Calculated properties

| Compound | Space group | System | experiment | Theory | Result |
|---|---|---|---|---|---|
| Bi$_{2}$Sr$_{3}$BaO | I4mm | - | - | r²SCAN+rVV10 | electron effective mass 0.24 electron masses |
| Ti2O(PO4)2 | C2/m | - | Ti2O(PO4)2 (P-1): volume 14.88 Å³/atom (diffraction) | r2SCAN meta-GGA | volume 11.5 Å³ per atom |
| NbFe2Ir | P4/mmm | - | - | r2SCAN meta-GGA | states at the Fermi level per eV per atom of its element (Nb 4d) 0.57; states at the Fermi level per eV per atom of its element (Fe 3d) 0.70; states at the Fermi level per eV per atom of its element (Ir 5d) 0.31 |
| Co$_{5}$MgY$_{2}$B$_{2}$ | P4/mbm | - | - | r2SCAN meta-GGA | magnetisation 0.023 T; spin polarisation at Fermi level -15 % |
| BaSrFe2O6 | P4/mmm | - | - | r²SCAN+U | resistivity times mean free path along worst axis 31.2 ×10⁻¹⁶ Ω m²; spin polarisation of current 100 % |
| PuMnI$_{6}$ | P$\bar{3}$1m | - | - | HSE06 hybrid DFT | theoretical least direct gap 1.12 eV |
| Ga$_{2}$Pt$_{4}$Y | P4$_{2}$/mnm | - | - | r2SCAN meta-GGA | colour CIELAB (L*) 80; colour CIELAB (a*) 2; colour CIELAB (b*) 3; colour CIELAB (C*) 3 |
| C$_{14}$H$_{18}$MgO | C2/c | - | - | r²SCAN+rVV10 | electron mass (at 8° from the normal to the ab plane) 1.3 m_e; electron mass (at 8° from a) 2.7 m_e; electron mass (along b) 10 m_e |
| CrGeOS | Imm2 | - | - | r²SCAN+rVV10 | nearest neighbours (Cr–O) 1.95 Å; nearest neighbours (Ge–O) 1.95 Å; nearest neighbours (Cr–S) 2.34 Å |
| Zn$_{16}$AuY$_{2}$ | R3m | - | - | r2SCAN meta-GGA | unscreened plasma energy of free electrons 3.93 eV; least unscreened plasma energy over polarisations 3.86 eV; lowest plasmon 12.75 eV; sunlight absorbed by an opaque piece 35 %; daylight through a 10 nm film 17 %; width of hyperbolic range 0.00 eV |
| ThSe$_{2}$O$_{6}$ | Pna2$_{1}$ | - | - | r2SCAN meta-GGA | field gradient Vzz (Th) -21.9 ×10²¹ V/m²; field gradient's asymmetry (Th) 0.63; quadrupole coupling size (Th) 1644 MHz; highest NQR line (Th) 462 MHz |
| Cs2Na2IrO4 | C2/m | - | - | r2SCAN meta-GGA | bulk over shear modulus 3.00; longitudinal sound speed 3.48 km/s; transverse sound speed 1.67 km/s; mean sound speed 1.88 km/s; Debye temperature 212 K; minimum lattice thermal conductivity 0.55 W/(m K) |
| ThScCBi | P4/nmm | - | - | r2SCAN meta-GGA | formation energy -0.68 eV per atom |
| ZrSc$_{4}$Sb$_{5}$ | Immm | 121Sb Mössbauer spectrum | - | r²SCAN+rVV10 | mean isomer shift against InSb 1.40 mm/s |
| UOSeBr | R3m | - | - | r²SCAN+rVV10 | site moments (U) 1.03 μB; site moments (O) -0.06 μB; site moments (Se) -0.15 μB |
| AlPdPr | P$\bar{6}$2m | - | - | r2SCAN meta-GGA | reflectance (450 nm) 46 %; reflectance (550 nm) 52 %; reflectance (633 nm) 53 %; reflectance (650 nm) 54 % |
| Ca5Pt3 | I4/mcm | - | - | r2SCAN meta-GGA | reflectance (450 nm) 37 %; reflectance (550 nm) 56 %; reflectance (633 nm) 61 %; reflectance (650 nm) 62 % |
| Ir$_{3}$SrP$_{2}$ | C2/m | - | - | r2SCAN meta-GGA | resistivity times mean free path along worst axis 66.5 ×10⁻¹⁶ Ω m² |
| PtCdNa$_{2}$O$_{4}$ | P2/m | - | - | HSE06 hybrid DFT | theoretical band gap 2.23 eV |
| CaMgCu10 | Pmmm | - | - | r2SCAN meta-GGA | reflectance (450 nm) 59 %; reflectance (550 nm) 67 %; reflectance (633 nm) 73 %; reflectance (650 nm) 75 % |
| Zn$_{4}$Ag$_{3}$Rh | P4/mmm | - | - | r2SCAN meta-GGA | plasma frequency 6.63 eV; rms Fermi velocity 9.89 ×10⁵ m/s; resistivity times mean free path 11.7 ×10⁻¹⁶ Ω m²; lowest plasma frequency 5.83 eV; highest plasma frequency 7.00 eV; resistivity times mean free path along best axis 10.6 ×10⁻¹⁶ Ω m² |
| Be$_{4}$NaSbO$_{7}$ | P6$_{3}$mc | - | - | HSE06 hybrid DFT | theoretical band gap 5.71 eV |
| TbH2I | R-3m | - | - | r²SCAN+rVV10 | electron density of states mass 4.3 m_e; effective density of conduction states at 300 K 2.3e+20 per cm³; distance to the next conduction band 0.52 eV; hole mass 0.43 m_e; hole density of states mass 0.63 m_e; effective density of valence states at 300 K 1.3e+19 per cm³ |
| ZrInCuTe$_{3}$ | Cmcm | - | - | HSE06 hybrid DFT | theoretical band gap 0.11 eV |